r2SCAN+rVV10 gives RbErS2 [R-3m] a V/N of 26.3 Å3/atom. In experiments on RbErS2 (R-3m), the volume is 26.67 Å³/atom (293 K, diffraction).
DFT-r2SCAN gives ordered Mg0.25Hg0.25Cd0.5S [I-42m] a V/N of 24.7 Å3/atom.
DFT-r2SCAN predicts that Cs2CrSe3 [Cmcm] has a maximum local moment m_max of 2.36 Bohr magnetons, a saturation magnetization of 0.11 T, a magnitude of the spin polarization at the Fermi level of 100 % and an energy by which FM order is favored over the best competing order of 7 meV per magnetic atom.
DFT-r2SCAN gives thorium(IV) nitride [R-3m] a heat of formation of -1.84 eV per atom. In experiments on it, the formation enthalpy is -1290 kJ/mol, or -1.91 eV/atom (298 K, direct measurement of the heat of formation).
DFT-r2SCAN predicts that a (10-12) slab of lithium titanium oxide (Li8TiO6) [P63cm] has a γ_surf of 0.97 J/m2.
DFT-r2SCAN gives rock salt barium polonide a density ρ of 6.16 g/cc, a formation energy ΔEcp relative to the most competing phases of -281 meV per atom and a cohesion energy of 3.99 eV per atom. In experiments on it, the density is 6.3 g/cm³ (halite type).
r2SCAN+rVV10 gives a (100) slab of SrSi7N10 [Pc] a γ_surf of 1.82 J/m2.
r2SCAN+rVV10 predicts that the (114) surface of BeCdSn2P4 [I-4] (remark: may be polar) has a γ_surf of 0.97 J/m2.